With SOGGA, we obtain for Zr4Ta4CuAu3 (I4mm) a formation energy from the elements of -0.27 eV/atom.

With r²SCAN, we obtain for ZrTaFe2 (P4/mmm) a softest optical mode frequency at q = 0 (negative if unstable) of 101.0 cm-1.

Calculations on Ti2BP (P63/mmc) with PBEsol yield a calculated energy band gap of 0.00 eV.

With r²SCAN, we obtain for CsMgAuSe2 (P2/c) a formation energy from the elements of -1.15 eV/atom.

Calculations on Ba3OS2 (P-3m1) with LDA yield a volume of 26.7 Å^3/atom.

Calculations on In3AlNAs3 (Pmm2) (at 2 GPa) with HSE06 yield a volume of 22.2 Å^3/atom.

Calculations on RuIn3 (P42/mnm) (+2.4% [110] uniaxial strain) with PBEsol (remark: without LO-TO splitting) yield a highest optical phonon frequency at Γ of 247 cm-1.

Calculations on Ga3AlN3P (R3m) with r2SCAN+SOC yield a calculated minimum direct energy gap of 0.446 eV.

With r2SCAN+D4, we obtain for Cs3AgO (P63/mmc) a volume of 39.8 Å^3/atom.

Calculations on TaSn2 (I4/mcm) with PBEsol yield a formation energy from the elements of -0.06 eV/atom.

With PET-OMAD-S (machine-learned potential), we obtain for Ba2GeSe4 (Ama2) ((001) biaxial strain, ε = -0.8%) a volume of 31.1 Å^3/atom. Experiment gives unstrained Ba2GeSe4 (P21/m) a volume of 30.72 Å³/atom (diffraction).

Calculations on Cd2Zn4SOTe4 (C2) with TASK yield an orientationally averaged effective hole mass (harmonic average) of 0.315 m₀.

Calculations on MgCd2Zn2S5 (Imm2) (+1% biaxial strain in the (001) plane) with HSE06 yield a volume of 22.8 Å^3/atom.

Calculations on TiMnRhGe (F-43m) ((001) biaxial strain, ε = -0.8%) with HISS yield a volume of 12.8 Å^3/atom.

Calculations on Ba4TeSeH4 (Cmmm) with SCAN+rVV10 yield an electron band mass of 0.48 m₀.

Calculations on 3R-molybdenum diselenide (-0.75% [11-20] uniaxial strain) with GFN1-xTB (tight binding) yield a calculated energy band gap of 1.03 eV. In experiments on MoSe2 (R3m), the optical gap is 1.54 eV (nanostructure, 1 layer, photoluminescence).